ordered W0.2Mo0.8 [R-3m] by PET-OMAD-S (machine-learned potential) => cell volume per atom 15.8 Å^3/atom
Ga2AlLi2As [P3m1], -1.5% biaxial strain in the (10-10) plane by RPBE => calculated energy gap 0.00 eV
B27 titanium monosilicide by LDA => a 6.408 angstrom, lattice parameter b 3.594 angstrom, c lattice constant 4.929 angstrom, crystallographic density Dx 4.445 g/cc, mean nearest-neighbor separation 2.450 angstrom, shortest center-to-vertex distance in the Si coordination polyhedron 2.377 angstrom; vs experimental value: a = 6.55, b = 3.64, c = 4.99 Å (published cell of synthetic TiSi, on the paper's own axes), density 4.34 g/cm³ (FeB type)
ordered Sn0.5Si0.5O2 [P2_1], +3% biaxial strain in the (001) plane by PBEsol => a 5.414 angstrom, lattice parameter b 9.117 angstrom, c lattice constant 5.277 angstrom, crystallographic density Dx 3.113 g/cc, mean nearest-neighbor separation 1.677 angstrom, shortest center-to-vertex distance in the Si coordination polyhedron 1.615 angstrom